First-principles data

## AgSnTe2 (space group P4/mmm)
r2SCAN, intrinsic part, bands filled at 300 K results
unconventional spin Hall conductivity (r²SCAN, spin polarisation along the spin flow): 118 ħ/e S/cm
r2SCAN SHC: -12 ħ/e S/cm

## CsAsF4 (space group P21, monoclinic)
PBE0 results
V/N: 22.2 Å³/atom
experiment: volume = 21.10 Å³/atom (diffraction)

## HgCa3O4 (space group Pmmn, orthorhombic)
r2SCAN+rVV10 results
shear modulus: 26 GPa
modulus of elasticity in tension: 71 GPa

## ordered Mg0.8Zn0.2O (space group C2/m, monoclinic)
r2SCAN, under hydrostatic pressure results
bulk modulus under hydrostatic pressure: 171 GPa

## AlMg2CuSe4 (space group I-42m, tetragonal)
r2SCAN+rVV10 results
mass density: 4.00 g/cm³
E_hull (compound itself excluded from the hull): 29 meV/atom
cohesive energy: 3.87 eV per atom

## Pt2ScSi (space group Cmcm, orthorhombic)
r2SCAN meta-GGA results
formation enthalpy: -1.21 eV per atom

## SnCdP2 chalcopyrite
r2SCAN+rVV10 results
mass density: 4.82 g/cm³
E_hull (compound itself excluded from the hull): -31 meV/atom
cohesive energy: 3.14 eV per atom
experiment: density = 4.86 g/cm³ (chalcopyrite, from lattice constants)

## PtMgCa (space group Pnma, orthorhombic)
the Boltzmann equation for a metal (on r2SCAN's electron-phonon coupling, with PBEsol's spin-orbit correction) results
electron mean free path λ (300 K): 17.7 nm
intrinsic (phonon-limited) resistivity ρe-ph at T = 300 K (r²SCAN plus SOC correction, if any): 12.74 uOhm cm
line resistivity at 8 nm linewidth and 300 K (square cross-section, r2SCAN with any spin-orbit coupling correction): 23.7 uOhm cm
electron Drude lifetime τD at T = 300 K from r2SCAN, with spin–orbit correction if any: 24.8 fs
resistivity along the most resistive direction divided by that along the least resistive (r²SCAN, any spin-orbit correction included): 1.17
electrical resistivity due to phonon scattering at 300 K in the direction of highest conductivity (r²SCAN plus any spin-orbit coupling correction): 11.79 uOhm cm

## BeCu2SiTe4 (space group I-4, tetragonal)
r2SCAN+rVV10 results
net magnetic moment μ: 0.00 μ_B/atom

## Cd2GeS4 (space group I-42m), (101) surface
r2SCAN meta-GGA results
γ_surf: 0.32 J/m2

## MnCoAl5 (space group Cmcm)
r2SCAN meta-GGA results
net magnetic moment μ: 0.00 μ_B/atom

## ordered InAs0.25P0.75 (space group Amm2, orthorhombic)
r2SCAN's bands fitted to HSE06's (with spin-orbit coupling) results
Eg used (HSE06+SOC): 1.06 eV

## ordered In0.5Al0.5O (space group R-3m, rhombohedral)
Boltzmann equation in r2SCAN results
wave-like tunneling fraction of the lattice thermal conductivity at 300 K from the Boltzmann transport equation with r2SCAN: 0.43 %
average phonon broadening relative to mode frequency at 300 K from the BTE with the r2SCAN functional: 0.98 %

## bixbyite Sc2O3
the Bethe-Salpeter equation (on r2SCAN's bands) results
Eb^BSE (lowest singlet exciton): 0.538 eV
lowest bright exciton oscillator strength for optimally polarised light: 0.3 per nm³
total oscillator strength f_tot of the first bright exciton: 0.26 per nm³
energy difference ΔE between the first non-dark singlet state and the lowest singlet state: 151 meV
energy offset ΔE of the lowest optically bright exciton from the lowest singlet state: 280 meV

## Cd3BeS4 (space group I-42m), temperature: 300, grain: 20, mass of: Be, mass: 112.4
Boltzmann equation in r2SCAN, with Be's mass set to 112.4 results
κl,avg (300 K, BTE, r2SCAN, mass of one element modified): 8.70 W m⁻¹ K⁻¹
lattice thermal conductivity along the most conductive direction at 300 K (BTE, r2SCAN, atomic mass of one element changed): 8.94 W m⁻¹ K⁻¹
lattice thermal conductivity along the least conductive direction at 300 K (BTE, r2SCAN, one element's atomic mass modified): 8.22 W m⁻¹ K⁻¹
lattice thermal conductivity anisotropy κ_max/κ_min at 300 K with one element's mass changed (BTE, r2SCAN): 1.09
mean phonon thermal conductivity of the isotopically pure crystal at 300 K from the Boltzmann transport equation in r2SCAN, with the mass of one element altered: 8.91 W m⁻¹ K⁻¹
mean phonon Γ/ω at 300 K (r2SCAN BTE, atomic mass of one species altered): 0.98 %

## Ru4Ti3Si (space group R-3m, rhombohedral)
r2SCAN meta-GGA results
mass density: 8.63 g/cm³
E_hull (compound itself excluded from the hull): 13 meV/atom
cohesive energy: 6.38 eV per atom
density of states at the Fermi level: 0.05 per eV per atom